Calculated properties

formula, space group, case, experiment, functional, remark, result
manganese zirconium oxide (MnZrO3), R3c, -, -, PBE+U, -, total magnetic moment per atom 0.00 μB per atom
rock-salt VC, Fm-3m, "+1.6% biaxial strain in the (001) plane, other dimensions held", -, PET-MAD-S 1.6 (machine-learned potential), without LO-TO splitting, highest Γ-point phonon frequency 493 1/cm
hcp Ta, P63/mmc, -, "Ta (P-421m): volume = 18.44 Å³/atom (295 K, diffraction)", DFT (PBE), -, V/N 18.7 A^3/atom
W (wolfram), Im-3m, -, "shear modulus = 158 GPa, Young's modulus = 411 GPa (fiber), C11 = 533 GPa (bcc), C12 = 198 GPa (bcc, single crystal, 298 K)", DFT (PBEsol), -, average DOS within approximately ±0.2 eV of the Fermi level 0.462 states/eV per atom; average electron speed at the Fermi level 8.222 10⁵ m/s; polycrystalline shear modulus in the Voigt-Reuss-Hill approximation 157.8 GPa; polycrystalline Young's modulus (Hill) 407.6 GPa; C11 548.9 GPa; C12 213.9 GPa
ordered Cd0.5Zn0.5In2O4, F-43m, -, -, SevenNet-l3i5 (machine-learned potential), -, polycrystalline longitudinal sound velocity 5.586 km/s; transverse sound velocity vt of the polycrystalline aggregate 2.763 km/s; Debye temperature from elastic wave velocities 383.9 K
ordered AlAs0.5Sb0.5, R3m, "biaxial ε∥ = +2.4%, (10-10) plane", -, DFT-LDA, -, V/N 26.1 A^3/atom
LiBaF3 (barium lithium fluoride), Pm-3m, -, -, MACE-MPA-0+D3(BJ) (machine-learned potential), -, lowest zone-centre optic mode frequency (negative when imaginary) 131.7 1/cm
NaSbF4 (sodium tetrafluoroantimonate(III)), R-3m, -, -, DFT-LDA, -, lowest zone-centre optic mode frequency (negative when imaginary) -85.69 1/cm
sodium chromium selenide (NaCrSe2), C2/m, 2 GPa, "NaCrSe2 (R-3m) at ambient pressure: ordered moment = 2.36 μB (for Cr, powder neutron diffraction)", mBJ, not the ground state, hole effective mass (harmonic mean over directions) 0.521 m_0; largest single-site spin moment (m_max) 2.749 μ_B
ZrGeSi4N8, R3m, "biaxial ε∥ = +1%, (11-20) plane", -, DFT (PBE), -, length of lattice vector c 14.47 Å; density ρ 4.666 g cm⁻³; mean NN distance 1.873 Å; shortest bond length from Si to its first coordination sphere 1.759 Å; first-shell Si bond distance (max.) 2.021 Å; strain along the (11-20) plane normal -0.468 %
NaCl-type lanthanum monobismuthide, -, -, -, r2SCAN meta-GGA, -, average DOS within approximately ±0.2 eV of the Fermi level 0.093 states/eV per atom
TiNi3Si3Ge, Pm, -, -, DFT (PBE), -, heat of formation -0.35 eV atom⁻¹
CdZn2Te3, P3m1, -2% uniaxial strain along [1-100], -, DFT-LDA, -, hole effective mass (harmonic mean over directions) 0.184 m_0; strain-induced change in total energy 1.883 meV atom⁻¹; uniaxial stress (tension positive) -1.002 GPa
Mg3SeTe2, P-3m1, -, -, r2SCAN meta-GGA, doubtful: it includes the strain energy of another functional's geometry, heat of formation -1.11 eV atom⁻¹
KI (potassium iodide), Pm-3m, -, "bulk modulus = 24.2 GPa (8-coordinate, high-pressure phase)", DFT (PBE), -, bulk modulus K 13 GPa
L12 YAl3, Pm-3m, -, -, PET-MAD-S 1.6 (machine-learned potential), without LO-TO splitting, highest Γ-point phonon frequency 289 1/cm
trigonal Se, P3121, -, smallest direct gap = 1.95 eV (at an unstated temperature), HSE06@PBE, -, calculated smallest direct gap 1.927 eV
Ta2WRu9 intermetallic, P4/mmm, -, -, DFT (PBEsol), -, average DOS within approximately ±0.4 eV of the Fermi level 1.011 states/eV per atom
chalcopyrite cadmium germanium diarsenide, -, -, "density = 5.6 g/cm³ (chalcopyrite, pycnometric), a = 5.943, c = 11.217 Å (chalcopyrite, 298 K)", DFT (PBEsol), -, density ρ 5.546 g cm⁻³; mean NN distance 2.494 Å; a 5.952 Å; length of lattice vector c 11.32 Å; avg. NN distance at the Ge site (4 neighbors) 2.450 Å
ZnTe (zinc telluride), R3m, -, "ZnTe (F-43m): formation enthalpy = -119 kJ/mol, or -0.618 eV per atom (at 298 K)", SevenNet-l3i5 (machine-learned potential), -, heat of formation -0.49 eV atom⁻¹
PtSe2 (platinum(IV) selenide), -, "sheet, uniaxial strain of +0.5% in the sheet plane, transverse to the shortest primitive vector", -, DFT (PBEsol), -, electron affinity (EA) 4.38 eV
tantalum niobium vanadium nitride (Ta3Nb2VN6), P3, "biaxial ε∥ = +2.4%, (0001) plane", -, r2SCAN meta-GGA, -, calculated band-gap energy 0.00 eV
TaWMo intermetallic, Fmm2, under uniaxial strain of -1.5% in the [100] direction, -, DFT (PBE), -, V/N 16.5 A^3/atom
RuPb2, P42/mnm, -, -, LDA (VWN), doubtful, average DOS within approximately ±0.2 eV of the Fermi level 0.373 states/eV per atom